DFT results

With r2SCAN, we obtain for Ca9Sb2As4O2 (I4/m) a ΔEf of -1.72 eV per atom. With r²SCAN+U, we obtain for LiFeO2 (P-4n2) a calculated energy gap of 1.76 eV. Calculations on tetragonal HMnPrSi (P4/nmm) with r2SCAN yield a ΔEf of -0.68 eV per atom. With r2SCAN, we obtain for hexagonal OPYZn (P6₃mc) a lattice mismatch strain on Si(111) (best symmetry-preserving match) of 0.4 %, a minimal coincident interface area (MCIA) with Si(111) at 2% tolerance of 13 Å², an in-plane strain for the best simple symmetry-conserving match to the silicon (111) substrate of 0.4 % and an epitaxial strain on Si(111) (best simple match) of 0.4 %. Calculations on zinc-blende MnSe (F-43m) with HSE06 yield a volume of 25.8 Å3/atom. When MnSe (F-43m) is measured, the volume is 24.64 Å³/atom (diffraction). Calculations on calcite-type aluminum orthoborate with HSE06 yield a calculated energy gap of 7.94 eV. Calculations on cubic AlCo₂Ta (Fm3̄m) with r2SCAN yield a ρ of 10.42 g/cm^3, an energy above the lowest-energy combination of other phases of -102 meV atom⁻¹, a cohesive energy per atom of 5.75 eV per atom and a Fermi-level density of states of 0.19 per eV per atom. With r2SCAN, we obtain for paraelectric barium monoaluminate a ΔEf of -3.32 eV per atom. In experiments on BaAl2O4 (P63), the formation enthalpy is -3.456 eV/atom (298 K). With r2SCAN, we obtain for tetragonal CoFLaO₂ (P4/mmm) a lattice mismatch strain on Fe(001) (best symmetry-preserving match) of 2.6 %, a minimal coincident interface area (MCIA) with Fe(001) at 2% tolerance of 140 Å² and an epitaxial strain on Fe(001) (best simple match) of 2.6 %. With r2SCAN, we obtain for ThOs3P2 (P6/mmm) a ρ of 14.79 g/cm^3, an energy above the lowest-energy combination of other phases of 196 meV atom⁻¹, a cohesive energy per atom of 6.72 eV per atom and a Fermi-level density of states of 0.38 per eV per atom. With PBE+U, we obtain for tetragonal CuNi₃O₄ (P4/nmm) a net spin moment of 0.00 μ_B/atom. With r²SCAN+U, we obtain for rhombohedral CrFeO₃ (R3̄) a calculated smallest valence-to-conduction band separation at the same k-point of 1.76 eV. When CrFeO3 (alloy, R-3c) is measured, the band gap is 1.67 eV (diffuse reflectance at room temperature). With r²SCAN+U, we obtain for rhombohedral iron trifluoride (R3̄c) a net spin moment of 0.00 μ_B/atom. With r2SCAN, we obtain for CmNiSnH2 (P63/mmc) a volume of 13.7 Å3/atom. Calculations on CsCl-type zirconium cobalt with PBEsol (remark: the magnetic order is undecided) yield a maximum local magnetic moment of 0.30 μ_B, a magnetisation μ0M of 0.10 T, an absolute value of the spin polarization at EF of 12 % and an energy of the lowest non-ferromagnetic order relative to the ferromagnetic state of 0.0 meV per magnetic atom. Calculations on KLi2F3 (Immm) with HSE06 yield a calculated smallest valence-to-conduction band separation at the same k-point of 9.53 eV. With PBE, we obtain for tetragonal Be₃Co₁₃Mn₂Si₂ (I4/mmm) a maximum local magnetic moment of 2.70 μ_B, a magnetisation μ0M of 1.23 T, an absolute value of the spin polarization at EF of 21 % and an energy of the lowest non-ferromagnetic order relative to the ferromagnetic state of 52 meV per magnetic atom. Calculations on wurtzite LiBr (P63mc) with HSE06 yield a calculated smallest valence-to-conduction band separation at the same k-point of 6.15 eV. Measurements on LiBr (NaCl structure, Fm-3m) find a band gap of 7.6 eV. With r2SCAN, we obtain for hexagonal BrCY₂ (P6₃/mmc) a net spin moment of 0.00 μ_B/atom. With r2SCAN, we obtain for cubic Co₂FeMn (Fm3̄m) a ΔEf of -0.20 eV per atom. With r2SCAN, we obtain for tetragonal MgMnSi (P4/nmm) a ρ of 3.56 g/cm^3, an energy above the lowest-energy combination of other phases of 33 meV atom⁻¹, a cohesive energy per atom of 3.45 eV per atom and a Fermi-level density of states of 0.39 per eV per atom. Calculations on B3 lithium chloride with HSE06 yield a calculated smallest valence-to-conduction band separation at the same k-point of 7.38 eV. In experiments on LiCl (Fm-3m), the optical gap is 8.6 eV (lowest absorption peak). Calculations on tetragonal Co₂Mg₂NiSe₅ (P4̄m2) with r2SCAN yield a ΔEf of -0.68 eV per atom. With r2SCAN, we obtain for tetragonal AsCr₂NdO (I4₁/amd) a lattice mismatch strain on Fe(001) (best symmetry-preserving match) of 2.5 %, a minimal coincident interface area (MCIA) with Fe(001) at 2% tolerance of 139 Å², an in-plane strain for the best simple symmetry-conserving match to the iron (001) substrate of 2.5 % and an epitaxial strain on Fe(001) (best simple match) of 2.5 %.